Na2GeTeO6 (P-31c): calculated and measured properties

Volume: calculated: HSE06 12.02 Å³/atom; r2SCAN 11.96 Å³/atom; HSE06+D3 11.56 Å³/atom; PBE 12.6 Å³/atom | measured: 11.96 Å³/atom (diffraction)